| Crystal | Symmetry | lab value | Theory | Result |
|---|---|---|---|---|
| VMoIr$_6$ intermetallic | P-6m2 | - | r²SCAN | V 3d partial density of states at the Fermi level per eV per V atom 0.63; Mo 4d partial density of states at the Fermi level per eV per Mo atom 0.55; Ir 5d partial density of states at the Fermi level per eV per Ir atom 0.42 |
| bismuth sulfide BiS$_2$ | C2/m | BiS2 (monoclinic high-pressure phase, C2/m): bulk modulus = 35.5 GPa (powder XRD in diamond anvil cell) | r²SCAN+rVV10 | shear elastic modulus 12.1 GPa; tensile modulus 31.3 GPa; Poisson's ratio σ 0.30; mass per unit volume 5.68 g cm⁻³; modulus of hydrostatic compression 23.5 GPa; A$_U$ 2.1 |
| Cr$_2$NbV$_3$P$_6$O$_{24}$ | P1 | - | r²SCAN+U | onset of opposite-spin states below the top of the valence band 0.44 eV; CBM offset between the two spin channels 0.00 eV |
| C$_{16}$H$_{12}$O$_5$ | P-1 | - | r²SCAN+rVV10 | energy above hull (E$_{hull}$) 257 meV/atom; E$_{coh}$ per atom 5.27 eV/atom; mass per unit volume 1.63 g cm⁻³ |
| La$_2$Ir$_3$Sn intermetallic | R-3m | - | r²SCAN | real dielectric function ε$_1$(633 nm) -1.5; imaginary relative permittivity (2nk) at 633 nm 22 |
| BaScMgBi2 | I-4m2 | - | r²SCAN+rVV10 | net magnetic moment μ 0.00 Bohr magnetons per atom |
| C$_{13}$H$_{14}$FNO$_6$ | P-1 | - | r²SCAN+rVV10 | ⟨q$_{Bader}$⟩(C) 0.39 e; ⟨q$_{Bader}$⟩(H) 0.06 e; ⟨q$_{Bader}$⟩(O) -0.95 e; ⟨q$_{Bader}$⟩(N) 0.36 e; ⟨q$_{Bader}$⟩(F) -0.66 e |
| Pt$_3$Cu$_3$In$_2$ intermetallic | Pmmm | - | r²SCAN | distance between the nearest copper and indium atoms 2.74 Å; distance between the nearest platinum and copper atoms 2.74 Å; distance between the nearest platinum and indium atoms 2.75 Å |
| Ca2BN2 | I4/mmm | - | r²SCAN | B 2p orbital occupancy per atom 1.6; band center ε_2p − E$_F$ of occupied B states -5.69 eV; N 2p orbital occupancy per atom 4.5; band center ε_2p − E$_F$ of occupied N states -4.95 eV |
| Ba2Ag2SbP | P-6m2 | - | r²SCAN+rVV10 | energy above hull (E$_{hull}$) 33 meV/atom; E$_{coh}$ per atom 3.73 eV/atom; mass per unit volume 6.24 g cm⁻³; formation energy with SOC -0.876 eV/atom |
| samarium aluminum oxide SmAlO$_3$ | Pnma | - | r²SCAN | C44 151 GPa; C55 103 GPa; C66 151 GPa |
| cesium sodium thorium oxide Cs$_2$Na$_2$ThO$_4$ | C2/m | - | HSE06 | theoretical energy gap 3.62 eV |